{"formula": "In2PSb", "sg": "Cm", "case": "(001) plane strained biaxially by -1%", "xc": "LDA", "calculated band-gap energy [eV]": 0.0}
{"formula": "CdMnSe2", "sg": "Cm", "case": "(010) plane strained biaxially by +1.6%", "xc": "LDA", "calculated band-gap energy [eV]": 0.8}
{"formula": "yttrium orthoaluminate", "sg": "R32", "case": "at 4 GPa", "xc": "PBE", "calculated band-gap energy [eV]": 4.2}
{"formula": "α-calcium", "case": "uniaxial [001] strain of -2%", "expt.": "unstrained Ca (fcc, Fm-3m): band gap 0 eV (a metal, no gap)", "xc": "r²SCAN", "calculated band-gap energy [eV]": 0.0}
{"formula": "AsGaAlP3", "sg": "Imm2", "xc": "PBE", "calculated band-gap energy [eV]": 0.0}
{"formula": "In3TeSeS", "sg": "Cm", "case": "at 1.5 GPa", "xc": "r²SCAN+D3(BJ)", "calculated band-gap energy [eV]": 0.8}
{"formula": "Sc2InN3", "sg": "P-3m1", "case": "+1% biaxial strain in the (10-10) plane", "xc": "r²SCAN", "calculated band-gap energy [eV]": 1.1}
{"formula": "SnPbSTe", "sg": "Pmn21", "case": "(010) plane strained biaxially by -1%", "xc": "HSE06@PBE", "calculated band-gap energy [eV]": 0.4}
{"formula": "GaAlO3", "sg": "Pm-3m", "case": "on the lattice of InAlO3", "expt.": "GaAlO3 (alloy, R-3c): band gap 6.45 eV (film, XPS energy-loss onset)", "xc": "r²SCAN", "calculated band-gap energy [eV]": 0.0}
{"formula": "W4S7Te", "sg": "Cm", "case": "uniaxial [100] strain of +1.6%", "xc": "GFN1-xTB (tight binding)", "calculated band-gap energy [eV]": 1.4}
{"formula": "Ge3Si", "sg": "P63mc", "xc": "PBE", "remark": "doubtful: the gap is so narrow that the bands may be crossed or inverted", "calculated band-gap energy [eV]": 0.1}
{"formula": "rhombohedral BiAlO3", "sg": "R3c", "case": "at 10 GPa", "xc": "PBE", "calculated band-gap energy [eV]": 2.6}
{"formula": "Sb2OSe2", "sg": "P4/nmm", "xc": "LAK", "calculated band-gap energy [eV]": 0.0}
{"formula": "TiGe", "sg": "F-43m", "xc": "HSE06", "calculated band-gap energy [eV]": 0.7}
{"formula": "Ni2Al5", "sg": "R-3m", "xc": "LAK", "calculated band-gap energy [eV]": 0.0}
{"formula": "hafnium silicate", "sg": "I41/amd", "case": "uniaxial [100] strain of +2.4%", "expt.": "unstrained HfSiO4 (amorphous): band gap 6.0 eV", "xc": "optB88-vdW", "calculated band-gap energy [eV]": 5.1}
{"formula": "hafnium titanate", "sg": "C2", "case": "(001) plane strained biaxially by -1%", "expt.": "HfTiO4 (orthorhombic, Pbcn): optical gap 3.42 eV (film, annealed, indirect allowed transition, XPS Hf:Ti 0.38:0.62, optical absorption)", "xc": "B3LYP", "calculated band-gap energy [eV]": 4.2}
{"formula": "Nb2W3", "sg": "C2/m", "xc": "PBE", "calculated band-gap energy [eV]": 0.0}
{"formula": "Mn5Si3-type Y5Si3", "expt.": "band gap 0 eV (a metal, no gap)", "xc": "TPSS", "calculated band-gap energy [eV]": 0.0}
{"formula": "Ba2FeNbO6", "sg": "P4/mmm", "case": "+3% biaxial strain in the (001) plane", "xc": "PBE", "remark": "not the ground state", "calculated band-gap energy [eV]": 0.0}
{"formula": "BaSrScNbO6", "sg": "P4/nmm", "xc": "HSE06", "calculated band-gap energy [eV]": 1.9}
{"formula": "CoPdSi2", "sg": "P21", "case": "uniaxial [010] strain of -3%", "xc": "PBE", "calculated band-gap energy [eV]": 0.0}
{"formula": "Cd3Hg2S3Se2", "sg": "R3m", "case": "(0001) plane strained biaxially by -0.5%", "xc": "r²SCAN", "calculated band-gap energy [eV]": 0.2}
{"formula": "gallium antimonide", "sg": "Fm-3m", "expt.": "GaSb (zincblende, F-43m): band gap 0.75 eV (300 K)", "xc": "PBEsol", "calculated band-gap energy [eV]": 0.0}